Computed values

Crystal	Space group	Method	Enthalpy of formation [eV/atom]	experiment
RbCu2Cl3	Cmcm, #63	r2SCAN+rVV10	-1.2	-
KNaNi2F6	Cmcm, #63	DFT (r2SCAN)	-2.6	-
Ra2AcTaO6	I4/m	DFT (r2SCAN)	-3.3	-
Na3VCl6	P63/mcm, #193	r2SCAN+rVV10	-1.9	-
TcP3	Pnma, #62	DFT (r2SCAN)	-0.5	-
LiNiO2 (lithium nickelate)	P21/c, #14	r2SCAN+U+rVV10	-1.5	LiNiO2 (R-3m): formation enthalpy -593.2 kJ/mol (powder, 298 K, high-temperature oxide melt drop solution calorimetry)
Tl2GdO2Cl	P-3m1, #164	r2SCAN+rVV10	-2.0	-
CsRh3PbS2	R-3m, #166	DFT (r2SCAN)	-0.5	-